crystal	space group	system	theory	remark	result	experiment
MoNiSn	P63/mmc	-	PBEsol+SOC	-	average DOS within approximately ±0.2 eV of the Fermi level 1.234 states/eV per atom	-
ScAgSeTe	R-3m, rhombohedral	at 1 GPa	DD-r²SCANH	-	calculated smallest valence-to-conduction band gap at the same k-point 1.987 eV	-
MgZnTe2	P-4m2	-2.4% uniaxial strain along [001]	PBEsol	-	lowest optical phonon frequency at Γ (imaginary shown as negative) 53.73 cm-1; average κ<sub>L</sub> at 300 K 8.873 W m-1 K-1; phonon thermal conductivity perpendicular to the c-axis at 300 K 9.613 W m-1 K-1; κ<sub>L</sub> along the c axis at 300 K 7.392 W m-1 K-1; isotopically pure lattice thermal conductivity κ<sub>pure</sub> at 300 K, averaged over x, y and z 9.154 W m-1 K-1	-
SrGa<sub>2</sub>Se<sub>2</sub>Te<sub>2</sub>	Cccm, orthorhombic	-	r2SCAN	-	lowest optical phonon frequency at Γ (imaginary shown as negative) 35.21 cm-1; average κ<sub>L</sub> at 300 K 1.338 W m-1 K-1; isotopically pure lattice thermal conductivity κ<sub>pure</sub> at 300 K, averaged over x, y and z 1.356 W m-1 K-1	-
Mg2CdZnS4	Cm	-	r2SCAN	-	volume 22.5 Å^3/atom	-
HfTi<sub>2</sub>Te<sub>6</sub>	P-31m, trigonal	-	rVV10	-	average DOS within approximately ±0.2 eV of the Fermi level 0.503 states/eV per atom; polycrystalline shear modulus in the Voigt-Reuss-Hill approximation 19.18 GPa; E<sub>VRH</sub> 48.10 GPa; second-order elastic constant C<sub>11</sub> 73.59 GPa; second-order elastic constant C<sub>12</sub> 20.13 GPa; second-order elastic constant C<sub>13</sub> 17.15 GPa	-
Mg<sub>3</sub>ZnO<sub>4</sub>	Cmmm, orthorhombic	at 6 GPa	mBJ	-	calculated E<sub>g</sub> 5.53 eV	-
Mg<sub>3</sub>Zn<sub>2</sub>In	P4/mmm, tetragonal	-	r2SCAN	-	ΔH<sub>f</sub> -0.08 eV per atom	-
Zn<sub>3</sub>CdC<sub>4</sub>N<sub>8</sub>	R-3m, rhombohedral	-	AM05	doubtful: it includes the strain energy of another functional's geometry	ΔH<sub>f</sub> 0.05 eV per atom	-
BaZrN2	P4/nmm	-	PBEsol	without LO-TO splitting	top zone-centre optical mode 703 cm-1	-
GeSe	I4/mmm, tetragonal	at 2 GPa	HSE06	-	calculated E<sub>g</sub> 0.00 eV	GeSe (Pnma) at ambient pressure: band gap 1.0 eV (single crystal, optical absorption)
V<sub>7</sub>Ru	Im-3m, cubic	-	HSE06	-	calculated E<sub>g</sub> 0.00 eV	-
PtRh	R-3m	-	BLYP	-	volume 15.8 Å^3/atom	-
Zr2CuSn	P4/mmm	on the lattice of Ti2CuSn	HSE12s	-	average DOS within approximately ±0.2 eV of the Fermi level 0.605 states/eV per atom	-
In<sub>5</sub>PAs<sub>4</sub>	I-4m2, tetragonal	-	SevenNet-l3i5+D3(BJ) (machine-learned potential)	-	polycrystalline shear modulus in the Voigt-Reuss-Hill approximation 22.62 GPa; E<sub>VRH</sub> 59.74 GPa; second-order elastic constant C<sub>11</sub> 87.90 GPa; second-order elastic constant C<sub>12</sub> 32.31 GPa; second-order elastic constant C<sub>13</sub> 44.54 GPa; second-order elastic constant C<sub>33</sub> 81.36 GPa	-
B1 BeO	-	-	PBEsol+D3(BJ)	-	volume 5.9 Å^3/atom	BeO (P63mc): volume 6.90 Å³/atom (diffraction)